Computed values

TlScS2 [P6_3/mmc] by HSE06 hybrid DFT → computed energy band gap 1.1 eV; vs observed: band gap = 1.51 eV (optical)
LiMgCdIn [F-43m] by DFT (PBEsol) → volume 20 Å³/atom
SnNbCl7 [Cm] by r²SCAN+rVV10 with independent particles and HSE06's gap, where absorption reaches 1 per μm (remark: by direct transitions alone, 0.03 eV above the indirect gap) → E(α = 1 μm⁻¹) 2.14 eV
TiSiS [P4/nmm] by linear response in r²SCAN → electron-phonon coupling constant λ (r2SCAN) 0.13